DFT results

Compound & Symmetry & System & Theory & Remark & ω$_{max}$(Γ) [cm^-1] & expt. \\
\hline
intermetallic FeNi$_4$ & No. 87 & - & HSE06 & doubtful; without LO-TO splitting & 273 & - \\
intermetallic NiPtCu$_8$ & No. 83 & +1.6% (001) biaxial strain, out-of-plane dimension fixed & PBEsol & without LO-TO splitting & 239 & - \\
Al5N2P3 & Imm2 & - & r2SCAN & without LO-TO splitting & 713 & - \\
SrGeSb2O8 & C2/m & - & CAM-B3LYP & without LO-TO splitting & 879 & - \\
In$_5$AsSb$_4$ & No. 44 & - & r2SCAN & without LO-TO splitting & 207 & - \\
Mo2Ni4Al3Ga3 & I4/mmm & - & PBEsol & without LO-TO splitting & 337 & - \\
B20 nickel monosilicide & No. 198 & under biaxial strain of -2% in the (001) plane & MACE-MPA-0 (machine-learned potential) & without LO-TO splitting & 382 & NiSi (Pnma): highest zone-centre phonon = 398 cm⁻¹ (film, Raman scattering at room temperature) \\
HgAg$_2$SiS$_4$ & No. 121 & - & r2SCAN & without LO-TO splitting & 504 & - \\
Cd2Zn3Te5 & I-4m2 & +1.2% shear strain between [100] and [001] & MACE-MPA-0 (machine-learned potential) & without LO-TO splitting & 178 & - \\
magnesium scandium oxide MgSc$_2$O$_4$ & No. 74 & - & PET-OMAD-S (machine-learned potential) & without LO-TO splitting & 685 & - \\
intermetallic VW$_2$ & No. 139 & - & MACE-MPA-0 (machine-learned potential) & without LO-TO splitting & 282 & - \\
2H-tungsten(IV) selenide & No. 194 & +3% [11-20]/[0001] shear strain & r²SCAN+D3(BJ) & without LO-TO splitting & 311 & unstrained WSe2 (P63/mmc): highest zone-centre phonon = 310 cm⁻¹ (resonant Raman scattering) \\
RbICl & No. 1 & lattice parameters set to KICl values & PBEsol & without LO-TO splitting & 271 & - \\
lithium strontium silver phosphide LiSr$_2$AgP$_2$ & No. 187 & - & MACE-MPA-0 (machine-learned potential) & without LO-TO splitting & 340 & - \\
CaZn2WO6 & R3 & - & MACE-MPA-0+D3(BJ) (machine-learned potential) & without LO-TO splitting & 791 & - \\
HgCu$_2$GeS$_2$Te$_2$ & No. 5 & +2% (010) biaxial strain, out-of-plane dimension fixed & r2SCAN & without LO-TO splitting & 309 & - \\
sodium lithium zirconium selenide NaLiZrSe$_3$ & No. 12 & under biaxial strain of +0.8% in the (001) plane & r2SCAN & without LO-TO splitting & 277 & - \\
chalcopyrite CGSe & No. 122 & - & PBEsol & without LO-TO splitting & 244 & highest zone-centre phonon = 257 cm⁻¹ (polarised infrared reflectivity) \\
Au$_2$Ca$_2$AsP & No. 156 & +3.6% [0001]/[11-20] shear strain & SG4 & without LO-TO splitting & 228 & - \\
AlGa$_3$P$_2$Sb$_2$ & No. 156 & uniaxially strained by +1% along [11-20] & PBEsol & without LO-TO splitting & 416 & - \\
intermetallic Ta$_3$Ni$_2$ & No. 139 & - & HISS & without LO-TO splitting & 239 & - \\
Co2Si2Ge & P-3m1 & - & HSE12 & without LO-TO splitting & 423 & - \\
ilmenite-type zinc tin trioxide & No. 148 & uniaxially strained by +1.2% along [0001] & HSE06 & without LO-TO splitting & 642 & - \\
TiNi martensite & - & - & r2SCAN & without LO-TO splitting & 257 & - \\